crystal  space group  observed  method  theoretical band gap [eV]
Be2Ga2Te4Se  C2  -  HSE  1.91
NaPb2IF4  P4mm  -  HSE06+D3  3.62
M-YTaO4  C2/c  band gap 5.0 eV (transmittance)  HSE  5.71
monoclinic Cu2SiS3  Cc  band gap 2.56 eV (powder)  HSE  2.46
K2As3  Fmmm  -  HSE  0.83
Li2SrCaF6  Cm  -  HSE  9.47
Y2Rh3Ge5  Ibam  -  r²SCAN  0.00
SrTh2I6  C2/m  -  HSE  0.81
Rb2MgBeF6  Fm-3m  -  r2SCAN0  11.39
Cs2Al2Sb2O7  P-3m1  -  HSE  4.63
LiCuRuF6  C2  -  HSE  2.17
Sr2MgMn2P2O2  I4/mmm  -  r²SCAN  0.97